We ran PET-OMat-S (machine-learned potential) on Cr12La (I4/mmm, no. 139) and found that its lowest optical phonon at the zone centre (negative if imaginary) is 120.5 cm⁻¹.

We ran HSE06 on BGaZr2 (R-3m, no. 166) and found that its lowest optical phonon at the zone centre (negative if imaginary) is 137.4 cm⁻¹.

When BaHfNa2Se4 (I-42m, no. 121) is calculated with PBEsol, the lowest optical phonon at the zone centre (negative if imaginary) is 55.99 cm⁻¹, the mean electronic relative permittivity is 5.123, the long-wavelength refractive index (mean over directions) is 2.263 and the birefringence (extraordinary less ordinary index) is 0.032.

When Ge2MnY (Cmcm, no. 63) is calculated with r²SCAN (remark: not the ground state; doubtful), the lowest optical phonon at the zone centre (negative if imaginary) is -25.34 cm⁻¹.

When IrRu4Ag3 (P3m1) is calculated with PET-OMat-S (machine-learned potential), the lowest optical phonon at the zone centre (negative if imaginary) is 30.72 cm⁻¹.

When MgPb2S4Zn (Pmm2, no. 25) is calculated with PBEsol, the lowest optical phonon at the zone centre (negative if imaginary) is -131.3 cm⁻¹.

When O6PtY2Zn (C2/m, no. 12) is calculated with MACE-MPA-0 (machine-learned potential), the lowest optical phonon at the zone centre (negative if imaginary) is -62.93 cm⁻¹.

We ran LDA on CsSScSe (R3m, no. 160) and found that its lowest optical phonon at the zone centre (negative if imaginary) is 70.23 cm⁻¹.

When CoGeV (P63mc, no. 186) is calculated with r²SCAN, the lowest optical phonon at the zone centre (negative if imaginary) is 128.6 cm⁻¹.

We ran vdW-DF2 on AgBi2 (P-3m1, no. 164) and found that its lowest optical phonon at the zone centre (negative if imaginary) is 55.68 cm⁻¹.

When rock-salt KBr (Fm-3m) (+3% uniaxial strain along [111]) is calculated with PBEsol, the lowest optical phonon at the zone centre (negative if imaginary) is 108.6 cm⁻¹, the mean electronic relative permittivity is 2.605, the long-wavelength refractive index (mean over directions) is 1.614 and the birefringence (extraordinary less ordinary index) is 0.004. In experiments on unstrained KBr (Fm-3m), the electronic permittivity is 2.3 and the refractive index is 1.56 (at 587.6 nm, 295 K).

When S2SnSr (Pmc21, no. 26) is calculated with PET-OMAD-S (machine-learned potential), the lowest optical phonon at the zone centre (negative if imaginary) is 27.64 cm⁻¹.

When Hg3GeO4 (P1) is calculated with MACE-MPA-0+D3(BJ) (machine-learned potential), the lowest optical phonon at the zone centre (negative if imaginary) is 36.53 cm⁻¹.

When CrN3NbZr (I4mm, no. 107) is calculated with PBEsol, the lowest optical phonon at the zone centre (negative if imaginary) is 117.5 cm⁻¹.

When GdAgS2 (R-3m) is calculated with MACE-MPA-0 (machine-learned potential), the lowest optical phonon at the zone centre (negative if imaginary) is 27.23 cm⁻¹.

When C3OV4 (R-3m, no. 166) is calculated with MACE-MPA-0 (machine-learned potential), the lowest optical phonon at the zone centre (negative if imaginary) is 120.3 cm⁻¹.